Simulation summary

| compound | space group | case | functional | result | measured |
|---|---|---|---|---|---|
| PtCoO$_{2}$ delafossite | - | (0001) plane strained biaxially by -1.2% | r²SCAN | a 2.789 Å; length of lattice vector c 17.88 Å; crystallographic density D$_{x}$ 11.83 g/cm³; average nearest-neighbour interatomic distance 1.914 Å; minimum distance from Co to its nearest neighbors 1.885 Å; maximum distance from Co to its first-shell neighbors 1.885 Å | unstrained PtCoO2 (delafossite, R-3m): a = 2.82, c = 17.8 Å |
| stannite-type Cu$_{2}$HgSnSe$_{4}$ | - | - | r²SCAN | a 5.864 Å; length of lattice vector c 11.48 Å; crystallographic density D$_{x}$ 6.411 g/cm³; average nearest-neighbour interatomic distance 2.473 Å; minimum distance from Se to its nearest neighbors 2.418 Å; maximum distance from Se to its first-shell neighbors 2.685 Å | a = 5.829 Å (powder X-ray diffraction), density = 6.514 g/cm³ (tetragonal, calculated from lattice parameters, X-ray) |
| tetragonal CsRbGa$_{2}$O$_{4}$ (cesium rubidium gallium oxide) | I$\bar{4}$ | - | r²SCAN | a 5.844 Å; length of lattice vector c 7.995 Å; crystallographic density D$_{x}$ 5.131 g/cm³; average nearest-neighbour interatomic distance 2.129 Å; mean separation ⟨d⟩ between gallium and its 4 closest neighbors 1.847 Å | - |
| tetragonal LiSr$_{2}$AgO$_{4}$ (lithium strontium silver oxide) | P4/mmm | +1.5% [001] uniaxial strain | HSE | a 5.692 Å; length of lattice vector c 3.451 Å; crystallographic density D$_{x}$ 5.258 g/cm³; average nearest-neighbour interatomic distance 2.160 Å; minimum distance from Li to its nearest neighbors 2.036 Å; maximum distance from Li to its first-shell neighbors 2.036 Å | - |
| orthorhombic Cu$_{2}$HgZrSe$_{2}$Te$_{2}$ | Fmm2 | - | r²SCAN | a 8.451 Å; unit-cell edge length b 8.598 Å; length of lattice vector c 12.01 Å; crystallographic density D$_{x}$ 6.331 g/cm³; average nearest-neighbour interatomic distance 2.528 Å; minimum distance from Se to its nearest neighbors 2.431 Å | - |
| orthorhombic PbO | - | - | r²SCAN+rVV10 | a 5.931 Å; unit-cell edge length b 5.509 Å; length of lattice vector c 4.706 Å; crystallographic density D$_{x}$ 9.642 g/cm³; average nearest-neighbour interatomic distance 2.226 Å; mean separation ⟨d⟩ between lead and its 4 closest neighbors 2.353 Å | a = 5.893, b = 5.49, c = 4.753 Å (diffraction, on the paper's own axes), density = 9.641 g/cm³ (massicot, 300 K, X-ray cell volume) |
| monoclinic YScIn$_{2}$N$_{4}$ (yttrium scandium indium nitride) | P2/m | (001) plane strained biaxially by +1.2% | r²SCAN | a 5.715 Å; unit-cell edge length b 3.387 Å; length of lattice vector c 5.772 Å; crystallographic density D$_{x}$ 6.651 g/cm³; average nearest-neighbour interatomic distance 2.334 Å; minimum distance from N to its nearest neighbors 2.306 Å | - |
| NaCl-type SrO | - | P = 16 GPa | GGA-PBEsol | a 4.921 Å; crystallographic density D$_{x}$ 5.777 g/cm³; average nearest-neighbour interatomic distance 2.460 Å; minimum distance from Sr to its nearest neighbors 2.460 Å; maximum distance from Sr to its first-shell neighbors 2.460 Å; volume change -11.96 % | SrO (cubic, Fm-3m) at ambient pressure: density = 5.05 g/cm³; SrO (rocksalt, Fm-3m) at ambient pressure: a = 5.16 Å (298 K) |
| trigonal Hf$_{2}$SnS$_{2}$Se$_{4}$ | P3m1 | (0001) plane strained biaxially by +1.5% | r²SCAN+D3(BJ) | a 3.785 Å; length of lattice vector c 18.20 Å; crystallographic density D$_{x}$ 6.294 g/cm³; average nearest-neighbour interatomic distance 2.639 Å; minimum distance from Sn to its nearest neighbors 2.610 Å; maximum distance from Sn to its first-shell neighbors 2.696 Å | - |
| tetragonal Ta-Pd compound TaPd | P4/nmm | (001) plane strained biaxially by +1.5% | r²SCAN | a 3.337 Å; length of lattice vector c 5.967 Å; crystallographic density D$_{x}$ 14.36 g/cm³; average nearest-neighbour interatomic distance 2.714 Å; minimum distance from Pd to its nearest neighbors 2.714 Å; maximum distance from Pd to its first-shell neighbors 3.337 Å | - |
| tetragonal Mg$_{3}$BN$_{3}$ | P4/mmm | (001) plane strained biaxially by +1.6% | r²SCAN | a 3.126 Å; length of lattice vector c 7.802 Å; crystallographic density D$_{x}$ 2.739 g/cm³; average nearest-neighbour interatomic distance 1.750 Å; minimum distance from Mg to its nearest neighbors 2.005 Å; maximum distance from Mg to its first-shell neighbors 2.279 Å | Mg3BN3 (hexagonal, Mg3BN3(I), low-pressure phase, P63/mmc): density = 2.39 g/cm³ |
| tetragonal LiGaSe$_{2}$ (lithium gallium selenide) | P$\bar{4}$m2 | - | r²SCAN | a 3.908 Å; length of lattice vector c 6.022 Å; crystallographic density D$_{x}$ 4.236 g/cm³; average nearest-neighbour interatomic distance 2.447 Å | LiGaSe2 (Pna21): density = 4.24 g/cm³ (single crystal, calculated from X-ray cell) |